Benchmark for CaTa2O6 (Pnma)

### Volume
| source | value | notes |
|---|---|---|
| DFT-LDA | 11.92 Å³/atom | calculated |
| B3LYP | 12.77 Å³/atom | calculated |
| r2SCAN+rVV10 | 12.27 Å³/atom | calculated |
| r2SCAN0 | 12.25 Å³/atom | calculated |
| GGA-PBEsol | 12.3 Å³/atom | calculated |
| r2SCANh | 12.34 Å³/atom | calculated |
| RPBE | 13.14 Å³/atom | calculated |
| r2SCAN+D3 | 12.28 Å³/atom | calculated |
| GGA-PBE | 12.75 Å³/atom | calculated |
| HSE06 hybrid DFT | 12.44 Å³/atom | calculated |
| PBE0 | 12.44 Å³/atom | calculated |
| r2SCAN meta-GGA | 12.4 Å³/atom | calculated |
| r2SCAN+D4 | 12.32 Å³/atom | calculated |
| BLYP | 13.12 Å³/atom | calculated |
| experiment | 12.41 Å³/atom | diffraction |